First-principles data

[PET-OMAD-S (machine-learned potential)] Nb6PdPt (space group Pm-3): mean atomic volume = 16.9 Å³ per atom
[r2SCAN+D3(BJ)] YScO3 (space group P6_3/mmc): mean atomic volume = 13.4 Å³ per atom
[HSE06] C40 CrSi2 (space group P6_222), (0001) plane strained biaxially by -2%: mean atomic volume = 11.1 Å³ per atom; vs experimental value: unstrained CrSi2 (P6422): volume = 12.02 Å³/atom (diffraction)
[HSE06] Cs2AuPbF6 (space group Fm-3m): mean atomic volume = 20.4 Å³ per atom
[MACE-MPA-0 (machine-learned potential)] RbK2TlBr4 (space group P2/m), +1.2% biaxial strain in the (001) plane: mean atomic volume = 39.5 Å³ per atom
[r²SCAN] LaZn2InGe (space group Imm2): mean atomic volume = 21.2 Å³ per atom
[OFR2] CoNiCuGa2 (space group P3m1): mean atomic volume = 12.9 Å³ per atom
[SevenNet-0 (machine-learned potential)] BaIn2O4 (space group P6322): mean atomic volume = 20.1 Å³ per atom; vs experimental value: BaIn2O4 (P21/c): volume = 14.68 Å³/atom (diffraction)